Within r2SCAN+rVV10, tetragonal MgCuAgSiTe4 (I-4, #82) is found to have an E_form of -0.30 eV per atom.

Within r2SCAN meta-GGA, monoclinic In2Te2S3 (Cm, #8) (without spin polarization) is found to have an E_form of -0.44 eV per atom.

Within r2SCAN meta-GGA, Mg6Ni16As7 (Fm-3m) is found to have an E_form of -0.34 eV per atom.

Within r2SCAN+rVV10, monoclinic S2I2O11 (P21/c, #14) is found to have an E_form of -0.81 eV per atom.

orthorhombic Sn2V (Fddd, #70) was studied in GGA-PBEsol, where its E_form equals -0.11 eV per atom.

Within r2SCAN+rVV10, hexagonal NbP (P-6m2, #187) is found to have an E_form of -1.11 eV per atom.

tetragonal Al2GeTe (I-42d, #122) was studied in r2SCAN meta-GGA, where its E_form equals -0.27 eV per atom.

monoclinic InSb3Se6 (P21/m, #11) was studied in r2SCAN+rVV10, where its E_form equals -0.29 eV per atom.

Within r2SCAN meta-GGA, orthorhombic CuCo2Ge2 (Pmma, #51) is found to have an E_form of -0.06 eV per atom.

Within r2SCAN meta-GGA, orthorhombic PbMg2 (Pnma, #62) is found to have an E_form of -0.11 eV per atom. When PbMg2 (fluorite, Fm-3m) is measured, the formation enthalpy is -52.7 kJ/mol (298 K).

orthorhombic Ga3IrY (Pnma, #62) was studied in r2SCAN meta-GGA, where its E_form equals -0.72 eV per atom.

Within r2SCAN meta-GGA, monoclinic TiZnLa2O6 (P21/c, #14) is found to have an E_form of -3.27 eV per atom.

Within r2SCAN+rVV10, monoclinic Ag8Cd3Ge4TaTe12Se4 (Cm, #8) is found to have an E_form of -0.16 eV per atom.

Within r2SCANh, orthorhombic Mo7WCu16O32 (I222, #23) is found to have an E_form of -1.37 eV per atom.

Within r2SCAN meta-GGA, hexagonal Al5La (P6/mmm, #191) (without spin polarization) is found to have an E_form of -0.29 eV per atom.

Within r2SCAN+U, inverse trirutile WV2O6 is found to have an E_form of -2.42 eV per atom.

beta-Ta2N was studied in GGA-PBEsol, where its E_form equals -1.06 eV per atom. When Ta2N (P-31m) is measured, the formation enthalpy is -270.7 kJ/mol (298.15 K, combustion bomb calorimetry).

Within HSE06 hybrid DFT, triclinic W8Cu4Bi3LuO32 (P-1, #2) is found to have an E_form of -1.86 eV per atom.

triclinic YAu3N20O56 (P-1, #2) was studied in HSE06+D3, where its E_form equals -0.27 eV per atom.

Within r2SCAN meta-GGA, Ca3NiCu2 (Pnma) is found to have an E_form of -0.09 eV per atom.

Within HSE06 hybrid DFT, monoclinic V2Ca3O8 (C2/m, #12) is found to have an E_form of -2.91 eV per atom. In experiments on V2Ca3O8 (R3c), the formation enthalpy is -3782.5 kJ/mol (298 K).

Within r2SCAN meta-GGA, tetragonal ZnOs5Si4 (P4/mmm, #123) is found to have an E_form of -0.25 eV per atom.

tetragonal AgCu2La2 (P4/mbm, #127) was studied in r2SCAN meta-GGA, where its E_form equals -0.18 eV per atom.

Within r2SCAN meta-GGA, tetragonal MgSr2N2 (I4/mmm, #139) is found to have an E_form of -0.64 eV per atom.

Within r2SCAN+rVV10, tetragonal LiSbS (P4/nmm, #129) is found to have an E_form of -0.82 eV per atom.

Within r2SCAN meta-GGA, tetragonal CdMg4Te5 (I-4, #82) is found to have an E_form of -0.96 eV per atom.

Sc2InN (P63/mmc) was studied in HSE06 hybrid DFT, where its E_form equals -1.26 eV per atom.

orthorhombic WCaSr2O6 (Pmmn, #59) was studied in r2SCAN meta-GGA, where its E_form equals -2.99 eV per atom.

InGaS3 (Cmc21) was studied in r2SCAN+rVV10, where its E_form equals -0.80 eV per atom.

Within r2SCAN meta-GGA, orthorhombic Pd4RbS2 (Cmmm, #65) is found to have an E_form of -0.52 eV per atom.

monoclinic Nb7NiBa8O28 (Cm, #8) was studied in HSEsol, where its E_form equals -2.75 eV per atom.

Within r2SCAN+rVV10, monoclinic Bi3SbS6 (P21/m, #11) is found to have an E_form of -0.39 eV per atom.